Simulation summary

According to r2SCAN, Nb$_3$WO$_8$ (Cmmm, No. 65) (at p = 12 GPa) has an a-axis length of 6.909 angstrom, a b-axis length of 6.939 angstrom, a c of 5.589 angstrom, a mass per unit volume of 7.321 g/cc, an average nearest-neighbor distance of 1.964 angstrom and a distance from tungsten to the closest atom in its first coordination shell of 1.911 angstrom.
According to PBEsol, Hf$_3$ZrO$_8$ (I$\bar{4}$2m, No. 121) ([001] axis strained uniaxially by -3%) has a strain energy of 11.23 meV atom⁻¹ and an applied uniaxial stress (σ > 0 for tension) of -11.09 GPa.
According to spline MEAM (force field), Ta (Im-3m) (+2% biaxial strain in the (001) plane, other dimensions held) has a strain energy of 20.32 meV atom⁻¹ and a ⟨σ$_∥$⟩ (tension positive) of 8.276 GPa.
At the LDA level, a free-standing 2D crystal of CdPb$_3$O$_4$ (in-plane strain: +2.4%, biaxial) (remark: doubtful) shows an electron affinity χ of 3.02 eV.
At the PBEsol level, LaH$_2$F (P6/mmm, No. 191) ([11$\bar{2}$0] axis strained uniaxially by -3%) shows a strain energy of 4.896 meV atom⁻¹ and an applied uniaxial stress (σ > 0 for tension) of -3.055 GPa.
According to PBE, ScLuAl2O6 (I-42m) has a mass per unit volume of 6.223 g/cc, an average nearest-neighbor distance of 1.947 angstrom, an a-axis length of 5.193 angstrom, a c of 7.319 angstrom and an average of the 12 shortest interatomic distances from the Sc site of 2.607 angstrom.
At the PBE level, Sr$_3$CrN$_3$ (P6$_3$/m, No. 176) ([1$\bar{1}$00] axis strained uniaxially by +1%) shows a density of states within about 0.4 eV of the Fermi energy of 0.266 states/eV per atom, a strain energy of 0.293 meV atom⁻¹ and an applied uniaxial stress (σ > 0 for tension) of 0.547 GPa.
At the PBE level, SnSi$_2$ (Fm$\bar{3}$m, No. 225) shows a density of states within about 0.2 eV of the Fermi energy of 0.594 states/eV per atom and an avg. Fermi velocity v$_F$ of 10.61 10⁵ m/s.
According to PBEsol, CdZnSe$_2$ (R3m, No. 160) ((0001) in-plane biaxial strain of +1.5%) has a wavenumber of the lowest-lying optical phonon at the Brillouin zone centre (negative if imaginary) of 41.90 cm⁻¹.
According to SevenNet-l3i5 (machine-learned potential), rocksalt LaN has a bulk elastic modulus of 127 GPa. As measured, LaN (Fm-3m) has a bulk modulus of 135.5 GPa (powder, high-pressure XRD).
According to PBEsol, rh-In$_2$O$_3$ ((0001) in-plane biaxial strain of +3%) has a cell volume per atom of 13.2 Å^3/atom. As measured, unstrained In2O3 (R-3c) has a volume of 12.61 Å³/atom (diffraction).
At the PBE level, brownmillerite Sr$_2$In$_2$O$_5$ ([001] axis strained uniaxially by -2%) shows a cell volume per atom of 15.9 Å^3/atom. In the lab, unstrained Sr2In2O5 (Ima2) shows a volume of 15.46 Å³/atom (diffraction).
According to WC, FeAg (R-3m) has a density of states within about 0.2 eV of the Fermi energy of 0.926 states/eV per atom, an avg. Fermi velocity v$_F$ of 3.808 10⁵ m/s, a DOS spin polarization near E$_F$ of -67.94 % and a largest atomic spin magnetic moment of 2.896 Bohr magnetons.
According to PBE, GeSiN$_2$O (Cm, No. 8) has an a-axis length of 5.675 angstrom, a b-axis length of 9.169 angstrom, a c of 5.034 angstrom, a mass per unit volume of 3.671 g/cc, an average nearest-neighbor distance of 1.721 angstrom and a cell angle beta (conventional cell) of 90.52 °.
At the PW91 level, KCuAgI3 (Pmm2) shows a hole conductivity effective mass (directional harmonic mean) of 0.740 m₀.
According to PBEsol, TaVS$_5$ (I4mm, No. 107) (at p = 0.5 GPa) has a cell volume per atom of 30.7 Å^3/atom.